Simulation summary

* rhombohedral Pb5Se4Te [R-3m, #166], P = 2 GPa: GFN1-xTB (tight binding) V/N 26 Å3/atom
* orthorhombic magnesium zinc selenide MgZn5Se6 [Pmm2, #25]: PBEsol V/N 23 Å3/atom
* monoclinic intermetallic Ru2PtCuAl2 [C2, #5]: PET-OMat-S (machine-learned potential) V/N 14 Å3/atom
* tetragonal intermetallic HgZnPb2Bi4 [I-4, #82]: HSE12s V/N 38 Å3/atom
* LaPtGa3 [I4mm]: PBEsol V/N 20 Å3/atom
* MgCuAgHfTe4 [I-4]: PET-MAD-S 1.6 (machine-learned potential) V/N 32 Å3/atom
* tetragonal rubidium thallium chloride Rb3TlCl4 [I4/mmm, #139]: PBEsol V/N 34 Å3/atom
* Zn5S2Te3 [Imm2]: N12 V/N 24 Å3/atom
* tetragonal Cu2MnSiSe4 [I-42m, #121], ε_biax = +0.8% in the (001) plane: PBEsol V/N 21 Å3/atom
* orthorhombic intermetallic Sr2Zn2Al [Immm, #71]: PBEsol V/N 25 Å3/atom
* cubic calcium indium oxide Ca3InO [Pm-3m, #221], P = 6 GPa: LDA V/N 20 Å3/atom
* tetragonal intermetallic VPt3Zn2 [P4/mmm, #123]: AM05 V/N 14 Å3/atom
* orthorhombic intermetallic MoPt5 [Cmmm, #65]: EAM (force field) V/N 15 Å3/atom
* rhombohedral CdZn4S2Te3 [R3m, #160], ε_biax = +1.6% in the (10-10) plane: r²SCAN+SOC V/N 27 Å3/atom
* triclinic Mg2Au4Se5S3 [P1, #1]: PBEsol V/N 21 Å3/atom
* trigonal SiGe [P3m1, #156], ε_biax = +4.5% in the (0001) plane: HSE06 V/N 23 Å3/atom
* Heusler ScCu2In [Fm-3m]: PBEsol V/N 16 Å3/atom [experiment: volume 16.09 Å³/atom (diffraction)]
* rhombohedral AgGaSSe [R3m, #160]: rVV10 V/N 25 Å3/atom
* monoclinic TaNb3BC3 [Cm, #8]: PBEsol V/N 11 Å3/atom
* monoclinic In2PSb [Cm, #8]: r2SCAN V/N 30 Å3/atom
* hexagonal intermetallic YAgGa [P-6m2, #187]: PBEsol V/N 20 Å3/atom
* triclinic In2GaAlSb3As [P1, #1], ε_biax = +2% in the (001) plane: PBEsol V/N 30 Å3/atom
* rhombohedral intermetallic Ta2Nb5 [R-3m, #166]: BEEF-vdW V/N 18 Å3/atom
* rhombohedral CsNbO3 (caesium niobate) [R3m, #160]: optPBE-vdW V/N 16 Å3/atom [experiment: CsNbO3 (P21/c): volume 18.67 Å³/atom (diffraction)]